Relaxed structures from a DFT study of interstitial Cl in CdS (P63mc)

They can include metastable forms and reference structures, such as a clean host or a free molecule. Learned potentials proposed many of the starting structures, and made any amorphous part.

A periodic cell (Cd24ClS24, charge +1), relaxed in r2SCAN+rVV10:
49
Lattice="8.2872 0 -6.7361 -4.1436 7.1769 -6.7361 4.1436 7.1769 6.7361" pbc="T T T"
S 6.205 6.026 -10.119
Cd 2.135 8.38 -10.105
Cd 3.933 4.693 -9.804
Cd 6.259 8.693 -9.796
S 2.062 8.393 -7.581
S 4.08 4.791 -7.33
S 6.223 8.459 -7.327
Cd 8.29 2.394 -6.69
Cd 6.185 6.017 -6.656
Cd 2.002 6.058 -6.659
Cd 4.073 9.615 -6.686
Cd 8.335 9.682 -6.648
Cl -2.664 6.475 -5.304
S -0.035 9.492 -4.33
S 6.315 13.194 -4.265
S 4.227 2.433 -4.182
S 8.341 2.438 -4.16
S 4.133 9.552 -4.166
S 2.077 6.029 -4.146
S 6.223 6.012 -4.136
S 8.316 9.633 -4.133
Cd 4.263 11.967 -3.541
Cd 2.033 8.429 -3.351
Cd 6.241 8.4 -3.359
Cd 0.16 4.696 -3.306
Cd 4.157 4.821 -3.339
Cd 8.282 4.822 -3.32
Cd 2.076 13.142 -1.17
S 1.992 1.302 -1.083
S -0.094 11.901 -1.095
S 4.235 11.963 -0.969
S -0.064 4.791 -0.792
S 4.097 4.799 -0.799
S 8.283 4.817 -0.786
S 2.01 8.404 -0.837
S 6.211 8.377 -0.815
S 10.374 8.397 -0.819
Cd 4.072 2.35 -0.139
Cd 10.412 5.993 -0.071
Cd 4.105 9.586 -0.13
Cd 2.013 6.016 -0.031
Cd 6.184 5.982 -0.017
Cd 8.289 9.525 0.036
S 4.078 9.622 2.404
S 2.009 6.049 2.495
S 6.225 5.995 2.566
Cd 4.05 4.732 3.082
Cd 6.206 8.504 3.112
Cd 2.1 8.404 3.397
